TlBiO3 in R-3, No. 148
functional: r2SCAN+rVV10
shear modulus of elasticity: 19 GPa
E-modulus: 49 GPa

NaSr4O4F in I4/m, No. 87
functional: HSE06
theoretical smallest direct gap: 4.98 eV
theoretical SOC-corrected band gap: 4.98 eV

Mo6Zn3GaN2 in R32
functional: r²SCAN
cell volume per atom: 13.0 Å^3/atom

SrMgGe in Pnma
functional: r²SCAN
shear modulus of elasticity: 35 GPa
E-modulus: 82 GPa

LaSi2 in P6/mmm, (11-20) surface
functional: r²SCAN
work function: 3.50 eV

AgMg2ScS4 in Cmmm, No. 65
functional: r²SCAN
mass per unit volume: 3.68 g/cm³
cohesive energy: 4.29 eV atom⁻¹

LiNbO3-type PbNiO3
functional: r2SCAN+U
average linear thermal expansivity at room temperature from a full QHA calculation with r2SCAN+U: 7.9 ×10⁻⁶ K⁻¹
fraction of the positive contribution to thermal expansion canceled by modes with negative Grüneisen parameters at room temperature (r2SCAN+U): 0.00 %

CsLa3SnTe3 in P21/m, (001) surface
functional: r²SCAN
remark: may be polar
E_surf: 0.64 J/m^2

(001) Sr2ZrGeO6 surface in I4/m, No. 87
functional: r²SCAN
E_surf: 1.26 J/m^2

Na3Li12MgV15SiO48 in P1, No. 1, spin-paired calculation
functional: r²SCAN
theoretical band gap: 2.59 eV

RbY3Te8 in P21/c, No. 14
functional: r2SCAN+rVV10
bulk modulus: 35 GPa

Ta4CN3 in Fmm2, No. 42
functional: r²SCAN
magnetic moment: 0.00 μB per atom

Hf3Cu2Ag in Fd-3m, (311) surface
functional: r²SCAN
E_surf: 1.79 J/m^2

W8ZnSi in P4/nmm, No. 129
functional: r²SCAN
cell volume per atom: 15.3 Å^3/atom

La3Si6N11 in P4bm
functional: r²SCAN
cell volume per atom: 12.6 Å^3/atom
measured: volume 12.59 Å³/atom (293 K, diffraction)

RbKPdTeO5 in P-1
functional: r²SCAN
weighted surface energy of the Wulff shape: 0.43 J/m^2
dominant facet family's share of the equilibrium crystal shape (ECS) area: 33 %
degree of flatness of the equilibrium particle shape: 1.16
elongation ratio of the Wulff shape: 2.29
sphericity Ψ of the equilibrium particle shape: 0.80
E_form (5 nm NP): -1.265 eV atom⁻¹

AcO(NO3) in P-62c
functional: r²SCAN
cell volume per atom: 14.1 Å^3/atom

(0001) Ta6Au2C3 surface in R-3m, No. 166
functional: r²SCAN
remark: on (0001), next to Au
r2SCAN activation energy for H2O dissociation from the gas phase: 1.11 eV
ΔE‡_diss(H2O*, r²SCAN): 1.41 eV
r2SCAN TS energy for H2O dissociation relative to the gas-phase molecule and clean surface: 1.11 eV
r2SCAN final-state (FS) energy of H2O split into neighbouring adsorbates: 0.53 eV

Co2NiN in C2221, No. 20
functional: r²SCAN
maximum on-site magnetic moment: 1.44 Bohr magnetons
μ_0M: 0.00 T
abs((N_↑ − N_↓)/(N_↑ + N_↓)) at E_F: 0.00 %
energy of the lowest non-ferromagnetic order relative to the ferromagnetic state: -29.8 meV per magnetic atom

MgAl2SiC3 in Pnma, No. 62
functional: r²SCAN
magnetic moment: 0.00 μB per atom

Ir2Si3S3 in R-3, No. 148
functional: HSE06
theoretical band gap: 1.76 eV

CaYGe2 in C2/m, No. 12
functional: r²SCAN
mass per unit volume: 4.78 g/cm³
cohesive energy: 4.31 eV atom⁻¹
total density of states (TDOS) at E_F: 0.399 per eV per atom

LiPtRhO4 in P4122, No. 91
functional: DD-RSH-CAM with spin-orbit coupling
theoretical band gap: 4.15 eV

Y3AgSiSe7 in P63, No. 173
functional: r2SCAN+rVV10
magnetic moment: 0.00 μB per atom